{"compound": "monoclinic Ga₂Al₂SiO₈", "space_group": "C2/m", "system": "(001) face, 22.4 Å film", "method": "PBE0", "valence band maximum below the vacuum level [eV]": 8.07}
{"compound": "monoclinic Sr₂CN₂Cl₂", "space_group": "C2/m", "system": "(100) face, 9.5 Å film", "method": "PBEsol", "valence band maximum below the vacuum level [eV]": 4.71}
{"compound": "In3P2Sb", "space_group": "P3m1", "system": "(11-20) surface, 4.3 Å film", "method": "PBEsol", "valence band maximum below the vacuum level [eV]": 5.18}
{"compound": "zincblende cadmium(II) telluride", "space_group": "F4̄3m", "system": "(110) face, 9.2 Å film", "lab value": "ionisation energy 5.8 eV ((110) face)", "method": "PBE+D3", "valence band maximum below the vacuum level [eV]": 5.26}
{"compound": "monoclinic ordered BiSbSe₁.₅Te₁.₅", "space_group": "Cm", "system": "atomically thin sheet, 2 layers", "method": "PBEsol", "remark": "doubtful", "valence band maximum below the vacuum level [eV]": 5.40}
{"compound": "PbBr2", "space_group": "Cmce", "system": "sheet, 2 layers", "method": "rev-vdW-DF2", "valence band maximum below the vacuum level [eV]": 7.08}
{"compound": "monoclinic BiSb₃Te₆", "space_group": "Pm", "system": "atomically thin sheet, 1 layer", "method": "PBEsol+D3", "valence band maximum below the vacuum level [eV]": 5.10}
{"compound": "Si₆As₅P", "system": "atomically thin sheet", "method": "LDA", "remark": "doubtful", "valence band maximum below the vacuum level [eV]": 5.58}
{"compound": "monoclinic AlBN₂", "space_group": "Cm", "system": "(010) face, 4.0 Å film", "method": "HSE06@PBE", "valence band maximum below the vacuum level [eV]": 5.68}
{"compound": "rhombohedral SnHfO₃", "space_group": "R3̄", "system": "atomically thin sheet, 2 layers", "method": "HSE06@PBE", "valence band maximum below the vacuum level [eV]": 5.49}
{"compound": "CuPt-ordered Ga2AsSb", "space_group": "R3m", "system": "(11-20) surface, 6.4 Å film", "method": "LDA", "valence band maximum below the vacuum level [eV]": 4.91}
{"compound": "rhombohedral ordered MgS₀.₅Se₀.₅", "space_group": "R3̄m", "system": "(112̄0) face, 9.4 Å film", "method": "RPBE", "valence band maximum below the vacuum level [eV]": 4.69}
{"compound": "orthorhombic MoSSe", "space_group": "Pnma", "system": "atomically thin sheet, 3 layers", "method": "r2SCAN+D3(BJ)-ATM", "valence band maximum below the vacuum level [eV]": 5.36}
{"compound": "sphalerite zinc telluride", "system": "(110) face, 8.7 Å film", "lab value": "ionisation energy 5.76 eV ((110) face)", "method": "HSE06@PBE", "valence band maximum below the vacuum level [eV]": 5.69}
{"compound": "zinc-blende GaN", "space_group": "F-43m", "system": "(110) surface, 9.5 Å film", "lab value": "GaN (P63mc): ionisation energy 7.5 eV (p-type; sum of electron affinity and band gap)", "method": "HSE06@PBE", "valence band maximum below the vacuum level [eV]": 6.66}
{"compound": "rhombohedral GeSb₂Te₄ (GST-124)", "space_group": "R3m", "system": "atomically thin sheet, 2 layers", "method": "r2SCAN+rVV10", "remark": "doubtful", "valence band maximum below the vacuum level [eV]": 4.22}
{"compound": "rhombohedral ordered Cd₀.₅Zn₀.₅S₀.₅Se₀.₅", "space_group": "R3m", "system": "(112̄0) face, 6.1 Å film", "method": "PBE0@PBE", "valence band maximum below the vacuum level [eV]": 6.84}
{"compound": "rhombohedral ordered Sc₀.₇₅Al₀.₂₅N", "space_group": "R3̄m", "system": "(112̄0) face, 4.6 Å film", "method": "r2SCAN+D3(BJ)-ATM", "valence band maximum below the vacuum level [eV]": 3.44}
{"compound": "quartz (silicon(IV) oxide)", "space_group": "P3₂21", "system": "(0001) face, 9.1 Å film", "lab value": "SiO2 (amorphous): ionisation energy 9.4 eV", "method": "PBEsol", "valence band maximum below the vacuum level [eV]": 8.40}
{"compound": "orthorhombic ordered Ga₀.₅Al₀.₅N", "space_group": "Pmc2₁", "system": "(010) face, 10.9 Å film", "method": "PBEsol", "valence band maximum below the vacuum level [eV]": 5.88}
{"compound": "orthorhombic PbSn₃O₄", "space_group": "Amm2", "system": "atomically thin sheet, 1 layer", "method": "LDA", "remark": "doubtful", "valence band maximum below the vacuum level [eV]": 5.32}
{"compound": "Na2PtH6", "space_group": "Fm-3m", "system": "(111) surface, 12.5 Å film", "method": "LDA", "valence band maximum below the vacuum level [eV]": 5.80}
{"compound": "orthorhombic ordered Sn₀.₅Si₀.₅O₂", "space_group": "Pmn2₁", "system": "(100) face, 8.9 Å film", "method": "r²SCAN", "valence band maximum below the vacuum level [eV]": 6.68}
{"compound": "zircon-type ScAsO4", "space_group": "I41/amd", "system": "(110) surface, 9.7 Å film", "method": "PBE", "valence band maximum below the vacuum level [eV]": 7.87}